- CuNiO2 (space group C2/m): r2SCAN+U heat of formation -1.0 eV atom⁻¹
- double perovskite barium indium niobate: hybrid DFT (HSE06) heat of formation -2.7 eV atom⁻¹
- LiHfRh2 (space group Fm-3m): DFT (r2SCAN) room-temperature resistivity 7 micro-ohm cm
- LiCo3O4 (space group Cmmm): r2SCAN+U saturation magnetization 0.63 T, E(lowest non-FM order) − E(FM) -49 meV per magnetic atom
- Mg2Os(CN)6 (space group P-31m): r2SCAN+rVV10 density 3.18 g/cc, decomposition energy ΔE_d (compound minus competing phases) 155 meV atom⁻¹, E_coh per atom 6.09 eV atom⁻¹
- KSrRh4B4 (space group P4/mmm): DFT-PBEsol density 5.81 g/cc, DOS at the Fermi level 0.21 per eV per atom
- NaTiO(PO4) (space group Cc): hybrid DFT (HSE06) calculated energy band gap 4.8 eV
- KSrSb2O6 (space group P4/mmm): DFT (r2SCAN) density 5.73 g/cc, E_coh per atom 4.46 eV atom⁻¹, DOS at the Fermi level 0.069 per eV per atom
- rhombohedral gallium fluoride, temperature: 300: DFT-PBEsol maximum directional κ_lat at T = 300 K from the phonon BTE with PBEsol force constants 11.74 W/(m·K), PBEsol lattice thermal conductivity along the least conductive direction at 300 K 7.92 W/(m·K), lattice thermal conductivity anisotropy ratio (max/min) at 300 K in PBEsol 1.5, directionally averaged isotopically pure lattice thermal conductivity κ_lat at 300 K from the Boltzmann transport equation with the PBEsol functional 9.22 W/(m·K), mean relative phonon linewidth at 300 K (BTE, PBEsol) 2.3 %, MFP above which phonons contribute half of κ_L at 300 K from the Boltzmann transport equation with PBEsol 20.6 nm
- NbS2ICl (space group P-1): r2SCAN+rVV10 calculated energy band gap 1.6 eV
- zirconium germanate (ZrGeO4) (space group P-421m): DFT-PBE density 5.53 g/cc, decomposition energy ΔE_d (compound minus competing phases) 120 meV atom⁻¹, E_coh per atom 6.13 eV atom⁻¹
- LuAlB4 (space group Cmmm): DFT (LDA) inverse absorption coefficient α⁻¹ at 30.4 nm from time-dependent density functional theory 15.3 nm, inverse absorption coefficient α⁻¹ at 58.4 nm from time-dependent density functional theory 14.1 nm, reflectance at a wavelength of 30.4 nm from time-dependent density functional theory 1.9 %, reflectance at a wavelength of 58.4 nm from time-dependent density functional theory 22.3 %
- LiZnSi (space group P-6m2): r2SCAN+rVV10 V/N 15 Å³ per atom
- CaMnCdP2 (space group P3m1): DFT (r2SCAN) maximum local magnetic moment 4.10 Bohr magnetons, saturation magnetization 0.00 T, E(lowest non-FM order) − E(FM) -126 meV per magnetic atom
- Rh2ZnAl (space group Fm-3m): DFT (r2SCAN) 300 K resistivity of 8-nm-wide square nanowires calculated with the r²SCAN functional 17.9 micro-ohm cm
- bismuth niobate (BiNbO4) (space group P2/c): hybrid DFT (HSE06) V/N 13 Å³ per atom; vs observed: BiNbO4 (P-1): volume 13.55 Å³/atom (diffraction)
- Ba3Ir2B2 (space group I4/mcm): DFT (r2SCAN) calculated energy band gap 0.0 eV
- CaPdSb (space group Pnma): DFT (r2SCAN) net spin moment 0.0 μB per atom
- NaVF6 (space group P312): DFT (r2SCAN) V/N 14 Å³ per atom
- HfOSe (space group P4/nmm), temperature: 300: PET-OMat, anharmonic (SCPH), on a structure that the potential relaxed and DFT didn't minimum static SCPH frequency in the supercell at 300 K with a machine-learning interatomic potential 54 1/cm, SCPH static frequency of the lowest cell-doubling phonon at 300 K with an MLIP 58 1/cm, lattice anharmonicity σ from SCPH calculations at 300 K with a machine-learned force field 0.20, vibrational contribution to the free energy at 300 K by SCPH with a machine-learned force field (MLFF) 4.2 meV atom⁻¹, onset temperature of phonon stability (SCPH, ML potential) 0.0 K
- Ca2ZnAl3 (space group R-3m): DFT (r2SCAN) solar absorptance of a flat surface 31 %, negative of the ratio of the real to the imaginary part of the permittivity at 250 nm 0.97, reflectance R at λ = 250 nm 62 %, luminous transmittance in daylight (10 nm film) 31 %
- β-tin monosulfide (space group Cmcm): hybrid DFT (HSE06) calculated energy band gap 0.6 eV; vs observed: SnS (alpha-SnS, orthorhombic Pnma): band gap 1.05 eV
- Zr6OsSb2 (space group P-62m): DFT (r2SCAN) 300 K resistivity of 8-nm-wide square nanowires calculated with the r²SCAN functional 78.6 micro-ohm cm
- BaPb3Ti4O12 (space group I4mm): hybrid DFT (HSE06) net spin moment 0.0 μB per atom
- ScRuP (space group Pnma): r2SCAN+rVV10 density 6.56 g/cc, decomposition energy ΔE_d (compound minus competing phases) 59 meV atom⁻¹, E_coh per atom 6.06 eV atom⁻¹, DOS at the Fermi level 0.33 per eV per atom
- copper(I) sulfate (Cu2SO4) (space group Fddd): r2SCAN+D4 net spin moment 0.0 μB per atom
- sodium hexafluoroarsenate (NaAsF6) (space group R-3): r2SCAN+rVV10 V/N 13 Å³ per atom
- Y2IrH2 (space group I4/mmm): DFT-PBEsol density 8.52 g/cc, DOS at the Fermi level 0.35 per eV per atom
- Li5Hg2Bi5 (space group I4mm): r2SCAN+rVV10 energy width of the hyperbolic regime 0.00 eV, chroma C* 4, L* value 94, color coordinate a* 1, b* 3, minimum plasma energy over polarizations 2.59 eV
- aluminum chloride (AlCl3) (space group C2/m): r2SCAN+rVV10 maximum phonon frequency ω_max at the Gamma point (no NAC) 449 1/cm, Raman shift of the strongest line from 120 to 400 cm⁻¹ 310 1/cm, Raman scattering efficiency of the strongest peak in the 120–400 cm⁻¹ range 131.0 10⁻⁹ per cm and steradian, differential Raman cross-section per unit volume summed over all non-LO lines between 120 and 400 cm⁻¹ 170.3 10⁻⁹ per cm and steradian, peak area of the strongest Raman mode in the 120–400 cm⁻¹ region normalized to the area of the entire spectrum 76 %
- BiPdTe (space group P213): r2SCAN+rVV10 density 9.84 g/cc, decomposition energy ΔE_d (compound minus competing phases) -38 meV atom⁻¹, E_coh per atom 3.53 eV atom⁻¹, DOS at the Fermi level 0.46 per eV per atom; vs observed: density 10 g/cm³ (michenerite)
- half-Heusler LiGaSn (space group F-43m): DFT (r2SCAN) heat of formation -0.2 eV atom⁻¹